Computed values

* HfO2 [Pca21, No. 29]: HSE06 mean atomic volume 11.1 Å^3/atom; vs expt.: HfO2 (P21/c): volume = 11.53 Å³/atom (diffraction)